Q: What does rev-vdW-DF2 give for MgSn2I6 [C2/m]?
A: The mean atomic volume is 39.0 Å^3/atom.

Task: estimate the PBE0 result for BaO6Br2 [C2/c].
Answer: mean atomic volume 18.8 Å^3/atom
Experimentally, it has a volume of 17.99 Å³/atom (diffraction).

Q: What does DFT (PBEsol) give for SnGe7C2 [I-4m2] (-0.75% uniaxial strain along [100])?
A: The total energy per atom referenced to zero strain is 0.481 meV per atom and the σ (uniaxial, tension positive) is -0.975 GPa.

Task: estimate the r2SCAN meta-GGA result for BaSrCaPbSe4 [P-1] (P-1 order).
Answer: heat of formation -1.91 eV atom⁻¹

Task: estimate the r2SCAN+D3(BJ) result for InAl3P3As [P3m1].
Answer: heat of formation -0.59 eV atom⁻¹

Task: estimate the HSE06 hybrid DFT result for BaAu2VSe4 (barium gold vanadium selenide) [I222] (spins ferromagnetic) (remark: doubtful: it includes the strain energy of another functional's geometry).
Answer: heat of formation -0.89 eV atom⁻¹

Task: estimate the MACE-MPA-0 (machine-learned potential) result for UMn2Ge2 [I4/mmm] (+3.6% biaxial strain in the (001) plane).
Answer: mean atomic volume 16.9 Å^3/atom
As measured, unstrained UMn2Ge2 (I4/mmm) has a volume of 17.12 Å³/atom (diffraction).

Task: estimate the vdW-DF-cx result for carbon dioxide [P42/mnm].
Answer: electron effective mass m* 0.75 m₀

Task: estimate the r2SCAN meta-GGA result for strontium monoaluminate [P21].
Answer: mean atomic volume 13.7 Å^3/atom
When SrAl2O4 (P21) is measured, the volume is 13.71 Å³/atom (diffraction).

Q: What does BLYP give for CdSnO3 [Pnma] (remark: doubtful: it includes the strain energy of another functional's geometry)?
A: The heat of formation is -1.25 eV atom⁻¹.

Task: estimate the BLYP result for ZrAgGe (zirconium silver germanide) [P4/nmm] (on the lattice of ZrCuGe).
Answer: average DOS within approximately ±0.2 eV of the Fermi level 0.441 states/eV per atom

Task: estimate the MACE-MPA-0 (machine-learned potential) result for Hg3ZnTe4 (mercury zinc telluride) [Amm2].
Answer: total energy with respect to the I-42m-ordered phase 7.170 meV per atom

Task: estimate the r2SCAN meta-GGA result for ZnSnSe (zinc tin selenide) [P3m1].
Answer: mean atomic volume 22.5 Å^3/atom

Q: What does r2SCAN+D3(BJ) give for CH3BCl5NSi [P21/m]?
A: The heat of formation is -0.93 eV atom⁻¹.

Q: What does r2SCAN meta-GGA give for MgBe2Zn2S5 (magnesium beryllium zinc sulfide) [R3m]?
A: The mean atomic volume is 18.1 Å^3/atom.

Task: estimate the SevenNet-0 (machine-learned potential) result for simple cubic elemental bismuth.
Answer: mean atomic volume 35.3 Å^3/atom
In experiments on Bi (R-3m), the volume is 35.38 Å³/atom (diffraction).

Q: What does RPA@PBEsol give for FeNiGa2 [P4/mmm] (remark: doubtful: it includes the strain energy of another functional's geometry)?
A: The heat of formation is -0.24 eV atom⁻¹.

Q: What does non-SCC DFTB (tight binding) give for fluorite-type silicon(IV) oxide?
A: The energy per atom referenced to the Pa-3 structure is 1063 meV per atom.

Task: estimate the optB88-vdW result for kotulskite (palladium monotelluride) [P63/mmc].
Answer: mean atomic volume 22.9 Å^3/atom
In the lab, it shows a volume of 21.17 Å³/atom (diffraction).

Q: What does GAM give for PdIr6Sn4 intermetallic [P3m1]?
A: The average DOS within approximately ±0.4 eV of the Fermi level is 0.686 states/eV per atom.

Q: What does r2SCAN meta-GGA give for InAl7N2P6 [Pmm2] (-1.2% uniaxial strain along [010])?
A: The lattice parameter along the a axis is 3.708 Å, the unit cell dimension b is 7.367 Å, the c lattice constant is 10.53 Å, the D_calc is 2.988 g/cm³, the average nearest-neighbor distance ⟨d_NN⟩ is 2.167 Å and the minimum first-shell distance around Al is 1.975 Å.

Task: estimate the r2SCAN+rVV10 result for SnGeSeTe [R3m] (+3% uniaxial strain along [0001]).
Answer: mean atomic volume 27.8 Å^3/atom

Task: estimate the DFT (PBEsol) result for UCuAs2 [P4/nmm] (+1.5% biaxial strain in the (001) plane).
Answer: (001) out-of-plane strain -1.866 %

Task: estimate the DFT (PBEsol) result for La2TaNbO8 (lanthanum tantalum niobium oxide) [C2] (-2.25% biaxial strain in the (100) plane).
Answer: total energy per atom referenced to zero strain 9.550 meV per atom and mean in-plane normal stress in the tension-positive convention -5.190 GPa